Simulation summary

chalcopyrite CuGaS2; DFT (PBEsol); calculated E_gap 0.71 eV [experimental value: band gap 2.4 eV (chalcopyrite, direct)]
Hf3SnSe2S6, sheet; DFT (PBE); calculated E_gap 0.00 eV
γ-AlH3 (010) surface, 3.7 Å slab; PBEsol+D3(BJ); calculated E_gap 2.88 eV [experimental value: bulk AlH3 (R-3c): optical gap 3.72 eV (powder, UV-vis diffuse reflectance absorption edge)]
CdSnCl4 (space group C2/m), nanosheet, number of layers: 2; HSE06@PBE; calculated E_gap 3.85 eV